According to LDA, A-type yttrium oxide [P-3m1] (strained +1.5% in shear between [11-20] and [0001]) has a strain energy of 0.881 meV per atom and a τ of 1.465 GPa.
According to LAK, CoFeLa2Si2 [P-4m2] (biaxially strained by -2.25% in the (001) plane) (remark: doubtful: the average over energy may be far from the value at the Fermi level itself, and can even change the other way) has a near-Fermi-level density of states (DOS, window half-width ≈ 0.2 eV) of 0.519 states/eV per atom.
According to GFN1-xTB (tight binding), In5P2As3 [R3m] (-1.5% biaxial strain in the (11-20) plane) has an average volume per atom of 27.0 Å³/atom.
According to PBE, a two-dimensional (2D) nanosheet of MoTe2 (molybdenum ditelluride) has a near-Fermi-level density of states (DOS, window half-width ≈ 0.2 eV) of 0.183 states/eV per atom.
At the PBE level, BiAuHg2 [F-43m] (at 1.5 GPa) shows an average volume per atom of 24.1 Å³/atom.
At the r2SCAN level, Sn2AuAg5 [Pmm2] shows a near-Fermi-level density of states (DOS, window half-width ≈ 0.2 eV) of 0.284 states/eV per atom.
At the GFN1-xTB (tight binding) level, HfGeSi4N8 [Pm] (remark: doubtful) shows a harmonic average of the effective mass of holes over crystal directions of 3.662 mₑ.
At the r2SCAN+rVV10 level, Ga2InYN4 [Pmmm] (remark: doubtful) shows a near-Fermi-level density of states (DOS, window half-width ≈ 0.2 eV) of 0.083 states/eV per atom.
Experimentally, unstrained BN (hexagonal, AA' stacking, P63/mmc) has a highest zone-centre phonon of 1367 cm⁻¹ (infrared spectroscopy). At the PBEsol level, w-boron nitride ((11-20) biaxial strain, ε_∥ = +2%, ε_⊥ = 0) (remark: without LO-TO splitting) shows an ω_max(Γ) of 1088 cm^-1.
At the PBEsol level, In2GaYN4 [Pm] (-2% uniaxial strain along [001]) shows a harmonic average of the effective mass of holes over crystal directions of 2.111 mₑ, a strain energy of 2.712 meV per atom and a uniaxial stress σ (positive in tension) of -2.792 GPa.
In the lab, unstrained AlP (sphalerite, F-43m) shows a zone-centre TO phonon of 439 cm⁻¹ (298 K). According to RPBE, B3 aluminum phosphide (uniaxial [110] strain of -4.5%) (remark: without LO-TO splitting) has an ω_max(Γ) of 436 cm^-1.
At the PBEsol level, HfGe2Si3N8 [Pm] (biaxially strained by +1.6% in the (100) plane) shows an average volume per atom of 12.2 Å³/atom.
According to r2SCAN+SOC, AgC6 [P6/mmm] has a near-Fermi-level density of states (DOS, window half-width ≈ 0.2 eV) of 0.119 states/eV per atom.
At the PET-OMat-S (machine-learned potential) level, PtMo3 [Pm-3m] shows an E_f of -0.10 eV per atom.
At the MACE-MPA-0 (machine-learned potential) level, Sn2NiCo2S2 [C2/m] shows a compression modulus of 98 GPa.
According to TPSS, Hf3Ti3C4 [P3m1] (at 16 GPa) has a calculated energy band gap of 0.00 eV.